{"formula": "GeTa2O6", "sg": "Cc", "case": "Ta_i defect", "xc": "r²SCAN with HSE06 band edges", "remark": "further charges may be stable", "classical nonradiative hole-trapping barrier (defect charge +3 before capture) [eV]": 0.23}
{"formula": "Ba6RhAu2", "sg": "P21/c", "xc": "DFT (r2SCAN)", "principal component of the electric field gradient at the gold site [×10²¹ V/m²]": -8.14, "η_Q(Au)": 0.35, "Au quadrupolar coupling constant C_Q (absolute value) [MHz]": 108, "highest nuclear quadrupole resonance frequency of gold [MHz]": 54.9}
{"formula": "NiAl(110)/SiO2(0001) (quartz structure)", "xc": "r²SCAN+rVV10", "interlayer distance at the interface [Å]": 3.33}
{"formula": "Cs2TeBr6(100) contacted by NbP(001)", "xc": "r²SCAN+rVV10 with HSE06 band edges", "remark": "this method failed a lab check: a barrier's change between two metals on one substrate", "Schottky barrier to the conduction band [eV]": 0.77}
{"formula": "TiSnO4", "sg": "Cm", "case": "Ti_i defect, in the growth that favours it most", "xc": "r²SCAN with HSE06 band edges", "remark": "further charges may be stable", "E_form (E_F at midgap) [eV]": -1.29}
{"formula": "AuSc3N2", "sg": "P63/mmc", "case": "197Au Mössbauer spectrum", "xc": "DFT (r2SCAN)", "Au quadrupole splitting [mm/s]": -2.77, "principal component of the electric field gradient at the gold site [×10²¹ V/m²]": -26.1, "η_Q(Au)": 0.00}
{"formula": "Bi2O2Se(112)/Sr2ZnN2(110) heterointerface", "xc": "r²SCAN+rVV10 with HSE06 band edges", "conduction band offset (Bi2O2Se relative to Sr2ZnN2) [eV]": -1.24}
{"formula": "Nb2VCo9", "sg": "P4/mmm", "xc": "r²SCAN + SOC", "magnetocrystalline anisotropy K [MJ/m³]": -0.20, "magnetic anisotropy energy (MAE) [meV per magnetic atom]": -0.018}
{"formula": "KMnCl3", "sg": "Pnma", "xc": "r²SCAN+U", "T_N [K]": 2.5, "mean-field ordering temperature [K]": 12, "experiment": "Néel temperature = 100 K (roughly)"}
{"formula": "CaIr(BO3)2", "sg": "R-3", "case": "193Ir Mössbauer spectrum", "xc": "DFT (r2SCAN)", "Ir quadrupole splitting [mm/s]": 6.16, "principal component of the electric field gradient at the iridium site [×10²¹ V/m²]": 39.8, "η_Q(Ir)": 0.13}
{"formula": "huntite CaMg3(CO3)4", "case": "at 600 K", "xc": "DFT (r2SCAN)", "phonon thermal conductivity (κ_ph) [W/m·K]": 2.5, "lattice contribution to thermal conductivity in the isotopically pure limit [W/m·K]": 2.5, "lattice thermal conductivity including grain-boundary scattering (100 nm grains) [W/m·K]": 2.4, "lattice thermal diffusivity (D_lat) [mm²/s]": 0.76, "heat-capacity-weighted phonon–phonon linewidth in per cent of frequency": 3.9}
{"formula": "Sr4SbNTe", "sg": "Cmcm", "xc": "r²SCAN + SOC", "remark": "The undoped crystal's own electrons and holes change the coefficient by 10 μV/K or more up to 10¹⁹ per cm³ at 900 K, and the second set's often at heavier doping and lower temperature too. Those values hang on the gap, and on giving electrons and holes the same relaxation time. r2SCAN usually makes a gap too narrow. HSE06 gives these bands a gap of 1.09 eV", "Seebeck coefficient along c at zero doping and T = 300 K [μV K⁻¹]": -312}
{"formula": "Ca2MgWO6", "sg": "P21/c", "case": "W_Mg defect, in the growth that favours it most", "xc": "r²SCAN with HSE06 band edges", "formation energy at the VBM for charge state +3 [eV]": -10.01, "formation energy at the VBM for charge state +2 [eV]": -6.20, "formation energy at the VBM for charge state +1 [eV]": -2.30, "formation energy at the VBM for charge state 0 [eV]": 2.13, "formation energy at the VBM for charge state -1 [eV]": 6.74, "formation energy at the VBM for charge state -2 [eV]": 11.48}
{"formula": "rock-salt SrO", "sg": "Fm-3m", "case": "Li on Sr's site", "xc": "DD-RSH-CAM", "remark": "further charges may be stable", "(0/1+) level relative to the valence band maximum [eV]": 1.72, "(0/1+) level's depth below the conduction band minimum [eV]": 4.67}
{"formula": "Sr6Rh2Pt", "sg": "P-31m", "xc": "DFT (r2SCAN)", "principal component of the electric field gradient at the platinum site [×10²¹ V/m²]": -0.33, "η_Q(Pt)": 0.00}
{"formula": "BaPdAuGe2", "sg": "P4/nmm", "case": "197Au Mössbauer spectrum", "xc": "DFT (r2SCAN)", "Au quadrupole splitting [mm/s]": 0.30, "principal component of the electric field gradient at the gold site [×10²¹ V/m²]": 2.80, "η_Q(Au)": 0.00}